Simulation summary

Task: estimate the r²SCAN result for a (1 3 1) slab of lanthanum gallium oxide La3GaO6 (Cmc2_1).
Answer: specific surface energy 1.09 J/m2

Task: estimate the r²SCAN result for the (010) surface of Ta6W3Re (P21/m).
Answer: electron work function 4.81 eV

Task: estimate the r²SCAN result for P in an interstitial position (P_{i}) in hafnium zirconium nickel silicide Hf2ZrNi4Si4 (Immm) (remark: with the framework broken).
Answer: E_bind (single P interstitial) -1.98 eV

Task: estimate the RPBE result for a (0 0 1) slab of intermetallic TaAu5 (P4/mmm).
Answer: O adsorption energy (RPBE) 2.666 eV, DFT-RPBE OOH adsorption energy 4.39 eV and difference in adsorption energy (O minus OOH) calculated with the RPBE functional -1.72 eV

Task: estimate the HSE06 result for RaSr3Zr4O12 (I4mm).
Answer: calculated E_g^SOC 4.79 eV

Task: estimate the r²SCAN+rVV10 result for (NH4)2C4O6N8·2H2O (P-1).
Answer: average volume per atom 8.9 Å³ per atom
Measurements on (NH4)2C4O6N8·2H2O (P-1) find a volume of 9.45 Å³/atom (173 K, diffraction).

Task: estimate the r²SCAN result for Sr2Sc2(B2O5)(BO3)2 (P-1).
Answer: ρ 3.65 g/cm3, decomposition energy (negative if stable) 0 meV per atom and crystal binding energy relative to isolated atoms 6.73 eV per atom

Task: estimate the r²SCAN+rVV10 result for a neutral Se vacancy in BaCuScSe3 (Cmcm) (Se-rich).
Answer: defect formation enthalpy ΔH_f 3.46 eV

Q: What does r²SCAN give for Mg in an interstitial position (Mg_{i}) in hafnium zirconium nitride Hf12ZrN7 (R-3)?
A: The E_bind (single Mg interstitial) is -5.24 eV, the single-Mg insertion potential is -2.62 V, the ΔV_rel(Mg_i) is 19.6 Å3 and the change in total magnetization of the cell upon insertion of one Mg atom is 0.00 Bohr magnetons.

Q: What does HSE06 give for CuCrO4 (Cmcm)?
A: The calculated E_g (direct) is 3.40 eV, the ρ is 4.09 g/cm3 and the decomposition energy (negative if stable) is 57 meV per atom.

Q: What does r²SCAN give for the gallium aluminum oxide Ga2Al4O9 (C2/m)?
A: The mean surface energy of the equilibrium morphology is 1.24 J/m2, the fraction of the Wulff shape covered by the predominant {hkl} family is 43 %, the equilibrium morphology flatness is 1.63, the elongation of the Wulff shape is 1.17, the sphericity (Wulff construction) is 0.848 and the formation energy of a 5-nanometer particle is -2.785 eV per atom.

Task: estimate the r²SCAN, against HSE06's band edges result for Cu incorporated on the Si sublattice (Cu_{Si}) in Mg2GeSiN4 (Pmn2_1).
Answer: energy of the defect's acceptor level (E_VBM = 0) 1.65 eV and min(E_T − E_V, E_C − E_T) for the deepest defect level 1.65 eV

Q: What does G0W0 from r²SCAN (with r²SCAN's spin-orbit coupling added) give for ZnPSeS2 (C2/m)?
A: The calculated direct bandgap E_g,dir (G0W0 with SOC) is 3.42 eV and the calculated offset of the smallest direct gap above the band gap in G0W0 with SOC is 0.35 eV.

Task: estimate the r²SCAN+rVV10 result for the (001) surface of ScGeTe3 (P21/m).
Answer: specific surface energy 0.16 J/m2

Q: What does HSE06 give for BeAl2SiN4 (Pc)?
A: The HSE06 Fermi surface complexity factor for electrons is 2.1, the minimum eigenvalue of the electron effective mass tensor at the HSE06 level is 0.38 m_0, the HSE06 electron effective mass along the heaviest direction is 0.62 m_0, the smallest HSE06 direct gap between the first and second conduction bands near the band edge is 0.14 eV, the assured electron Fermi-surface complexity factor N_v*K* at the HSE06 level is 2 and the assured m*_DOS,e (HSE06) is 0.82 m_0.

Task: estimate the HSE06 with spin-orbit coupling where it matters, at 300 K result for β-SiC.
Answer: HSE06 hole DOS mass 2.83 m_0

Task: estimate the r²SCAN result for Na2Sn(SO4)2 (R-3m).
Answer: electron polaron level depth (E_CBM − ε_pol) 2.57 eV and self-trapping energy of the electron polaron 1.09 eV

Q: What does r²SCAN give for the copper phosphide CuP2 (P2_1/c) (spin-restricted)?
A: The formation enthalpy is -0.17 eV per atom.
Experimentally, CuP2 (P21/c) has a formation enthalpy of -121 kJ/mol (298.15 K).

Task: estimate the B3LYP result for Ba8Sr7CaBi8In8O48 (P1).
Answer: average volume per atom 15.1 Å³ per atom

Task: estimate the HSE06 result for the barium hafnium oxide Ba2Hf7O16 (R-3).
Answer: calculated band-gap energy 5.70 eV

Q: What does HSEsol give for rhombohedral LaCuO3?
A: The average volume per atom is 11.1 Å³ per atom.
In the lab, it shows a volume of 11.54 Å³/atom (diffraction).

Q: What does HSE06 give for Cu2ZnSiTe3S (Cm)?
A: The calculated E_g (direct) is 1.30 eV and the calculated E_g^SOC is 1.02 eV.

Task: estimate the r²SCAN+rVV10 result for ordered Cd0.8Zn0.2S (R3m).
Answer: average volume per atom 23.8 Å³ per atom

Q: What does HSE06 give for Ni3O2(BO3) (Pbam)?
A: The calculated band-gap energy is 1.50 eV.

Q: What does r²SCAN give for a (1 1 0) slab of lithium aluminum sulfide LiAlS2 (I-42d)?
A: The specific surface energy is 0.69 J/m2.

Q: What does r²SCAN give for the (100) surface of Sc2MgHg (Fm-3m)?
A: The specific surface energy is 1.25 J/m2.

Task: estimate the r²SCAN result for a neutral O vacancy in Hf2TiO6 (Pbcn).
Answer: change in total cell magnetization due to one vacancy 0.00 Bohr magnetons

Q: What does r²SCAN give for a (3 1 0) slab of gadolinium ruthenium oxide Gd5Ru2O12 (C2/m)?
A: The specific surface energy is 1.30 J/m2.

Task: estimate the r²SCAN result for intermetallic GdNi (Cmcm).
Answer: shear modulus of elasticity 21 GPa and modulus of elasticity in tension 58 GPa

Q: What does r²SCAN give for a (0 3 1) slab of intermetallic Mg2MnPd5 (Pbam)?
A: The specific surface energy is 1.47 J/m2.

Q: What does HSE06 give for MgBeTe2 (I-42d)?
A: The calculated E_g (direct) is 2.90 eV and the calculated E_g^SOC is 2.62 eV.

Q: What does r²SCAN+rVV10 give for a (11-23) slab of promethium silver telluride PmAg3Te3 (R-3) (remark: 4f levels left out)?
A: The VBM depth below vacuum is 5.06 eV.